Simulation summary

1. 8H-ZnS, -1.5% equibiaxial strain in (0001): MACE-MPA-0 (machine-learned potential) mean atomic volume 19.8 Å³/atom [lab value: unstrained ZnS (8-layer polytype, P63mc): volume 19.71 Å³/atom (diffraction)]